Calculations on KPtS$_{6}$I in P312 with PBEsol (remark: doubtful: the gap is so narrow that the bands may be crossed or inverted) yield a theoretical band-gap energy of 0.08 eV. With HSEsol, we obtain for Y3TiO6 in P-62m a theoretical band-gap energy of 0.00 eV. Calculations on InScO$_{3}$ in P6$_{3}$/mmc with r2SCANh yield a theoretical band-gap energy of 3.54 eV. Calculations on LiNi$_{3}$Cu$_{3}$Ga in Amm2 (cell parameters taken from LiNi$_{3}$Cu$_{3}$Sn) with PBEsol yield a theoretical band-gap energy of 0.00 eV. With BLYP, we obtain for a two-dimensional (2D) nanosheet of bismuth telluroiodide (+2% in-plane biaxial strain) a theoretical band-gap energy of 1.32 eV. With r2SCAN, we obtain for HfTaO$_{4}$ in P2$_{1}$/c a theoretical band-gap energy of 0.00 eV. Calculations on CuSnO$_{2}$ in P4/nmm with rVV10 yield a theoretical band-gap energy of 0.00 eV. With RPBE, we obtain for Ba$_{2}$ZrTiO$_{6}$ in Pmm2 a theoretical band-gap energy of 2.18 eV. Measurements on Ba2ZrTiO6 (alloy, Pm-3m) find a band gap of 3.3 eV (diffuse reflectance). Calculations on SbBN$_{2}$ in P3m1 with LDA yield a theoretical band-gap energy of 0.00 eV. Calculations on MgHgS2 in R3m (-0.8% uniaxial strain along [11-20]) with GLLB-SC yield a theoretical band-gap energy of 1.89 eV. With HSE06, we obtain for alpha-sodium metavanadate in C2/c a theoretical band-gap energy of 4.81 eV. As measured, it has a band gap of 3.1 eV (powder, 295 K, diffuse reflectance). Calculations on AuAlO2 in I4mm (at 8 GPa) with LDA yield a theoretical band-gap energy of 0.00 eV. Calculations on hexagonal gallium nitride (biaxial ε$_{∥}$ = -1.5%, (0001) plane) with GW (G₀W₀@PBE) yield a theoretical band-gap energy of 2.93 eV. Measurements on unstrained GaN (wurtzite, P63mc) find a band gap of 3.4 eV (optical). With PBE0@PBE, we obtain for hexagonal InGaO3 in P63/mmc a theoretical band-gap energy of 3.86 eV. When InGaO3 (β-Ga2O3 type, C2/m) is measured, the band gap is 3.3 eV (approximate). With PBE0@PBE, we obtain for wolframite-type magnesium tungstate in P2/c (biaxial ε$_{∥}$ = -0.8%, (100) plane) a theoretical band-gap energy of 5.86 eV. In experiments on unstrained MgWO4 (wolframite, P2/c), the band gap is 4.06 eV (direct, optical absorption). Calculations on Ge$_{3}$Si$_{2}$C in I$\bar{4}$m2 with PBE yield a theoretical band-gap energy of 0.00 eV. With PBE+D4, we obtain for potassium bismuth sulfide in R$\bar{3}$m a theoretical band-gap energy of 1.50 eV. Measurements on it find a band gap of 1.55 eV (powder, diffuse reflectance). With PBEsol, we obtain for Sr$_{4}$As$_{2}$O in I4/mmm (cell parameters taken from Sr$_{4}$P$_{2}$O) a theoretical band-gap energy of 1.01 eV. Calculations on zinc-blende boron phosphide with GFN1-xTB (tight binding) yield a theoretical band-gap energy of 2.08 eV. In experiments on it, the band gap is 2.1 eV (zincblende, 300 K). Calculations on GeSi11 in Pmm2 (+3% uniaxial strain along [010], other dimensions held) with GW (G₀W₀@PBE) yield a theoretical band-gap energy of 0.81 eV. With HSEsol, we obtain for BiScO3 in R3c (on the lattice of BiFeO3) a theoretical band-gap energy of 4.04 eV. With r2SCAN, we obtain for LaRu$_{2}$P$_{2}$ in I4/mmm (biaxial ε$_{∥}$ = +1.2%, (110) plane) a theoretical band-gap energy of 0.00 eV. In the lab, unstrained LaRu2P2 (I4/mmm) shows a band gap of 0 eV (a metal, no gap). Calculations on lanthanum tantalate in Cmmm with WC yield a theoretical band-gap energy of 2.33 eV. With rev-vdW-DF2, we obtain for Ti$_{3}$SiGe$_{4}$ in P$\bar{4}$3m (cell parameters taken from Sn$_{3}$SiGe$_{4}$) a theoretical band-gap energy of 0.00 eV. With PBE0@PBE, we obtain for BaPbZr$_{2}$O$_{6}$ in P4/mmm a theoretical band-gap energy of 5.47 eV. With PBE0@PBE, we obtain for Sr2HfZrO6 in Pmm2 (at 12 GPa) a theoretical band-gap energy of 6.23 eV. With PBE, we obtain for Ta$_{2}$AsP in Imm2 (biaxial ε$_{∥}$ = -2.25%, (001) plane) a theoretical band-gap energy of 0.00 eV. With PBEsol, we obtain for RuNiAl$_{4}$ in R$\bar{3}$m (biaxial ε$_{∥}$ = +2%, (10$\bar{1}$0) plane) a theoretical band-gap energy of 0.00 eV. With HSE06@PBE, we obtain for In4SiGe3O14 in R-3m (-3% uniaxial strain along [1-100]) a theoretical band-gap energy of 2.86 eV. With LAK, we obtain for Ge5Si3 in P3m1 a theoretical band-gap energy of 0.86 eV. Calculations on Ba$_{2}$TiSnO$_{6}$ in P4/mmm (biaxial ε$_{∥}$ = -3%, (110) plane) with PBE yield a theoretical band-gap energy of 1.96 eV. With PBE0@PBE, we obtain for LiF2H in R-3m (+2% biaxial strain in the (0001) plane, other dimensions held) a theoretical band-gap energy of 10.90 eV.